Computed values

HSE06 predicts that AlCuTe2 (space group P-4m2) has a theoretical band gap of 1.64 eV. In experiments on AlCuTe2 (I-42d), the band gap is 2.06 eV. HSE06+D3(BJ) predicts that S (space group Cmcm) has a theoretical band gap of 1.68 eV. As measured, S (Fddd) has a band gap of 2.65 eV (298 K). LDA predicts that SnGeTe4 (space group P-42c) has a volume per atom of 32.5 Å^3/atom. HSE06 predicts that Ba2AuAs (space group R-3m) (remark: without LO-TO splitting) has a maximum zone-center phonon frequency (no LO-TO splitting) of 129 cm⁻¹. HSE06 predicts that ThLi2K2O4 (space group C2/m) (ε_biax = -2.25% in the (001) plane, all other strains zero) has a theoretical lowest direct bandgap of 4.746 eV. HSE06 predicts that AuCoSr2P2 (space group P-6m2) (remark: doubtful: the run may have ended in a false, metastable or unconverged electronic or spin state) has a lowest zone-centre optic mode frequency (negative when imaginary) of -482.0 cm⁻¹. HISS predicts that Ag2Cu2Co (space group P3m1) (under 16 GPa) has a density of states within about 0.2 eV of the Fermi energy of 0.224 states/eV per atom, a spin polarisation in the vicinity of the Fermi level of -0.01 % and a max. atomic spin moment ms of 1.968 Bohr magnetons. MS-PBEl gives Ag2Al (space group I4/mmm) a volume per atom of 16.2 Å^3/atom. HISS predicts that YAlO2S (space group P4mm) (remark: doubtful) has a direction-averaged hole mass mh (harmonic mean) of 0.783 m_e. GGA-PBEsol gives Fe2BaP2 (space group I4/mmm) a volume per atom of 17.2 Å^3/atom. In the lab, it shows a volume of 18.35 Å³/atom (diffraction). sX-LDA gives ordered In0.5Al0.25Ga0.25Se (space group P1) (-0.8% isotropic strain within the (001) plane) a theoretical band gap of 0.40 eV. r²SCAN predicts that Pt3Au (space group I4/mmm) has a volume per atom of 15.8 Å^3/atom. GGA-PBEsol predicts that Ag2KPTe4 (space group I-42m) (remark: without LO-TO splitting) has a maximum zone-center phonon frequency (no LO-TO splitting) of 329 cm⁻¹. GGA-PBEsol gives ordered BeZnS1.5Te0.5 (space group Amm2) (under 4 GPa) a volume per atom of 17.7 Å^3/atom. PET-OMat-S (machine-learned potential) gives Sn6S3SeTe2 (space group C2/m) a shear modulus (VRH average) of 21.80 GPa, a Hill Young's modulus EH of 56.47 GPa, a Poisson's ratio from the Hill-averaged bulk and shear moduli of 0.295, a vL (polycrystal) of 3.640 km/s, a transverse acoustic velocity vT in polycrystalline form of 1.962 km/s and a Debye temperature (elastic) of 214.9 K. r²SCAN gives 4H-ZnS (space group P63mc) (+2% strain applied along the [11-20] axis) a lowest zone-centre optic mode frequency (negative when imaginary) of 56.39 cm⁻¹, an orientationally averaged electronic relative permittivity εr,∞ of 5.412 and a long-wavelength index of refraction (isotropic average) of 2.326. As measured, unstrained ZnS (phase not stated) has a refractive index of 2.35 (visible to near-IR). As measured, unstrained ZnS (zincblende, F-43m) has an electronic permittivity of 5.105 (polycrystal, CVD multispectral grade, high-frequency limit).